{"formula": "double perovskite Ba2MgWO6", "xc": "PBE+U", "formation energy [eV/atom]": -2.9}
{"formula": "NaB15", "sg": "Imma", "xc": "HSEsol", "computed smallest valence-to-conduction band separation at the same k-point [eV]": 0.44}
{"formula": "cubic Laves phase ScIr2", "xc": "vdW-DF2", "volume per atom [Å^3/atom]": 18, "experimental value": "volume = 16.53 Å³/atom (diffraction)"}
{"formula": "TbMnO3", "sg": "Pnma", "xc": "PBEsol, harmonic, on the crystal relaxed again in that", "remark": "without LO-TO splitting", "ω_max(Γ) [cm⁻¹]": 539, "experimental value": "highest zone-centre phonon = 612.2 cm⁻¹ (powder, polarized micro-Raman at room temperature)"}
{"formula": "cotunnite (PbCl2)", "xc": "HSEsol", "formation energy [eV/atom]": -1.2, "experimental value": "formation enthalpy = -359.6 kJ/mol (PbCl2 structure)"}
{"formula": "MnSiO3", "sg": "P21/c", "xc": "optB88-vdW", "modulus of elasticity in shear (isotropic) [GPa]": 40.9, "effective isotropic Young modulus Y [GPa]": 106, "orientation-averaged Poisson's ratio": 0.292, "elastic stiffness coefficient c11 [GPa]": 129, "elastic stiffness coefficient c12 [GPa]": 55.0, "elastic stiffness coefficient c13 [GPa]": 58.8}
{"formula": "monoclinic NaNiO2", "xc": "HSEsol, Reuss's bound, as under hydrostatic pressure", "K_0 [GPa]": 135, "experimental value": "bulk modulus = 119.6 GPa (monoclinic Jahn-Teller distorted layered, 290 K, high-pressure neutron powder diffraction)"}
{"formula": "scheelite-type BaWO4", "xc": "DFT-PBEsol", "unit-cell parameter a [Å]": 5.608, "c lattice constant [Å]": 12.554, "experimental value": "a = 5.65, c = 12.725 Å (tetragonal)"}
{"formula": "CsCeCdSe3", "sg": "Cmcm", "xc": "r2SCAN+D4", "unit-cell parameter a [Å]": 4.410, "b-axis length [Å]": 15.875, "c lattice constant [Å]": 11.465, "experimental value": "a = 4.388, b = 15.758, c = 11.424 Å (153 K, diffraction, on the paper's own axes)"}
{"formula": "tetragonal TlInTe2", "sg": "I4/mcm", "xc": "r2SCAN, corrected for spin-orbit coupling", "formation energy [eV/atom]": -0.5}
{"formula": "Zn2Te3O8", "sg": "C2/c", "xc": "r2SCAN+rVV10", "static k value": 17, "experimental value": "static permittivity = 16.2 (monoclinic, ceramic, microwave)"}
{"formula": "chalcopyrite CuInS2", "sg": "I-42d", "xc": "HSE06+D3", "remark": "without LO-TO splitting", "ω_max(Γ) [cm⁻¹]": 343, "experimental value": "highest zone-centre phonon = 328 cm⁻¹ (infrared spectroscopy)"}